With DFT-r2SCAN, we obtain for hexagonal YPO4 (No. 181) a formation energy of -3.3 eV/atom.

With r2SCAN+U+rVV10, we obtain for monoclinic Ca2(O2)3 (No. 12) a formation energy of -1.5 eV/atom.

Calculations on Ga2Si2O7 (C2/c) with r2SCAN+rVV10 yield a formation energy of -2.6 eV/atom.

With r2SCAN+rVV10, we obtain for orthorhombic Na2AgP (No. 63) a formation energy of -0.4 eV/atom.

With DFT-r2SCAN, we obtain for trigonal Y2O2Se (No. 164) a formation energy of -3.4 eV/atom.

Calculations on orthorhombic BaLuCuS3 (No. 63) with DFT-r2SCAN yield a formation energy of -2.0 eV/atom.

Calculations on cubic ordered ZnSe0.25S0.75 (No. 215) with DFT-r2SCAN yield a formation energy of -0.9 eV/atom.

With DFT-HSE06, we obtain for orthorhombic K2AuP (No. 63) a formation energy of -0.5 eV/atom.

Calculations on rhombohedral Na2Sr2Ag15 (No. 166) with DFT-r2SCAN yield a formation energy of -0.1 eV/atom.

Calculations on monoclinic Ag3BiSe4 (No. 12) with r2SCAN+rVV10 yield a formation energy of -0.2 eV/atom.

Calculations on monoclinic Sc2Ti2O7 (No. 12) with r2SCANh yield a formation energy of -3.6 eV/atom.

Calculations on HoPO4 (I41/amd) with r2SCAN+rVV10 yield a formation energy of -3.4 eV/atom. As measured, it has a formation enthalpy of -1972 kJ/mol (powder, 298.15 K, oxide-melt solution calorimetry).